Computed values

Task: estimate the rev-vdW-DF2 result for ReWSe<sub>2</sub>Te<sub>2</sub> [P-6m2, no. 187].
Answer: average volume per atom 23.2 A^3/atom

Q: What does PET-OMat-S (machine-learned potential) give for Fe<sub>6</sub>CoPt intermetallic [Amm2, no. 38]?
A: The G<sub>VRH</sub> is 76.06 GPa, the polycrystalline Young's modulus (Hill) is 198.3 GPa, the Hill-averaged Poisson ratio is 0.303, the polycrystalline P-wave velocity is 5.217 km s⁻¹, the isotropic aggregate V<sub>S</sub> is 2.772 km s⁻¹ and the Debye temperature from elastic constants is 398.9 K.

Task: estimate the SevenNet-l3i5 (machine-learned potential) result for a two-dimensional (2D) nanosheet of MoNbS<sub>3</sub>Se (in-plane strain: +0.5%, biaxial).
Answer: elastic strain energy 0.615 meV per atom and average in-plane stress σ<sub>2D</sub> (+ tensile, − compressive) 0.627 N/m

Task: estimate the rigid-ion Morse (force field) result for TiSi<sub>2</sub>O<sub>6</sub> [C2, no. 5] ((001) in-plane biaxial strain of -0.75%).
Answer: average volume per atom 14.2 A^3/atom

Task: estimate the LAK result for Sn2GeSiO8 [Cmmm] (remark: doubtful: it includes the strain energy of another functional's geometry).
Answer: heat of formation -2.10 eV/atom

Q: What does PBE give for O3-ScNaO<sub>2</sub> [R-3m, no. 166] (uniaxially strained by +2.4% along [0001])?
A: The average volume per atom is 12.3 A^3/atom.
Measurements on unstrained ScNaO2 (R-3m) find a volume of 11.77 Å³/atom (diffraction).

Q: What does PBEsol+SOC give for the hafnium tantalum molybdenum carbide HfTaMoC<sub>3</sub> [P3m1, no. 156]?
A: The DOS within ~0.4 eV of E<sub>F</sub> is 0.391 states/eV per atom.

Task: estimate the LAK result for the gallium aluminum arsenide GaAl<sub>2</sub>As<sub>3</sub> [P3m1, no. 156].
Answer: calculated direct band gap 1.798 eV

Task: estimate the PBEsol result for ScFe6Ge6 [P6/mmm] (spins ferromagnetic).
Answer: magnetization M 0.85 μB/atom

Task: estimate the MS2 result for a sheet of TaMo2S4TeSe.
Answer: DOS within ~0.2 eV of E<sub>F</sub> 0.353 states/eV per atom

Q: What does PET-OMat-S (machine-learned potential) give for ZrNbSi2 [Immm]?
A: The frequency of the lowest Γ-point optical mode (negative values denote imaginary frequencies) is 63.41 cm^-1.

Q: What does LDA give for Fe<sub>2</sub>CoPd intermetallic [I4/mmm, no. 139]?
A: The magnetization M is 1.80 μB/atom.

Q: What does LDA give for the tin carbide Sn<sub>7</sub>C [P-43m, no. 215]?
A: The DOS within ~0.2 eV of E<sub>F</sub> is 0.383 states/eV per atom.

Q: What does LDA give for the potassium niobium oxide K<sub>3</sub>NbO<sub>8</sub> [I-42m, no. 121] (remark: doubtful: it includes the strain energy of another functional's geometry)?
A: The heat of formation is -1.68 eV/atom.

Task: estimate the PBEsol result for AlMn intermetallic [Pm-3m, no. 221].
Answer: magnetization M 0.93 μB/atom

Q: What does HSE03 give for CsLiCoF4 [P4/mmm] (at 1.5 GPa)?
A: The calculated bandgap energy is 0.00 eV.

Q: What does r2SCAN give for PdPb<sub>2</sub> intermetallic [I4/mcm, no. 140]?
A: The DOS within ~0.2 eV of E<sub>F</sub> is 0.469 states/eV per atom.

Q: What does PBE give for Ruddlesden–Popper Ti<sub>2</sub>Sr<sub>3</sub>O<sub>7</sub>?
A: The effective mass of electrons is 0.62 mₑ.

Q: What does PBE give for NaCl-type holmium(III) nitride (remark: doubtful)?
A: The DOS within ~0.2 eV of E<sub>F</sub> is 6.676 states/eV per atom and the spin polarisation near the Fermi level is -99.50 %.

Task: estimate the PBEsol result for LuMnCo intermetallic [Imma, no. 74] (remark: not the ground state).
Answer: mass per unit volume 11.29 g/cm^3, nearest-neighbor distance averaged over all atoms 2.528 Å, a-axis length 4.630 Å, b 5.136 Å, lattice constant c 7.143 Å and average distance from the Lu site to its 16 nearest neighbors 2.930 Å

Task: estimate the LDA result for h-boron nitride [P6<sub>3</sub>/mmc, no. 194] ((0001) in-plane biaxial strain of +1.5%).
Answer: elastic strain energy 13.19 meV per atom and half-trace of the in-plane stress tensor (compression negative) 15.47 GPa

Q: What does PBEsol give for PtMoS4 [P2/m] (at 1 GPa)?
A: The DOS within ~0.2 eV of E<sub>F</sub> is 0.560 states/eV per atom.

Q: What does rigid-ion Morse (force field) give for ilmenite nickel titanium trioxide ((0001) in-plane biaxial strain of +1.2%)?
A: The elastic strain energy is 3.792 meV per atom and the half-trace of the in-plane stress tensor (compression negative) is 4.802 GPa.

Task: estimate the PET-OMAD-S (machine-learned potential) result for ordered GaAs<sub>0.6</sub>Sb<sub>0.4</sub> [Cm, no. 8].
Answer: average volume per atom 24.9 A^3/atom